DFT results

LAK gives Re3Fe3Pd2 [Amm2] a magnetic moment of 0.93 μB per atom.
LDA gives TiAg [Pm-3m] (lattice parameters set to LuAg values) a magnetic moment of 0.58 μB per atom.
PBE predicts that Fe2CoPd2Ni [Amm2] has a magnetic moment of 1.49 μB per atom.
r2SCAN predicts that Sr2TiRuO6 [P4/mmm] has a magnetic moment of 0.20 μB per atom.
r2SCAN gives Tl3BiV2O8 [P-3m1] a magnetic moment of 0.00 μB per atom.
PBE+U gives Mn3Ni2VO8 [C2/m] a magnetic moment of 0.00 μB per atom.
PBE predicts that Co5Ge2Si3 [P4/mmm] ((001)-plane biaxial strain: +2.25%) has a magnetic moment of 0.21 μB per atom.
PBEsol gives RuCoNi [P3m1] a magnetic moment of 0.61 μB per atom.
PBE predicts that Mo3Fe3Ga2C2 [P-4m2] has a magnetic moment of 0.52 μB per atom.
PBE gives Zr10V3Ge [P6_3/mmc] a magnetic moment of 0.00 μB per atom.
PBEsol predicts that VPt2Se6 [P-3m1] has a magnetic moment of 0.14 μB per atom.
PBEsol predicts that L10 FeNi [P4/mmm] has a magnetic moment of 1.58 μB per atom. In the lab, FeNi (alloy, Fm-3m) shows a saturation moment per atom of 1.64 μB (magnetic induction).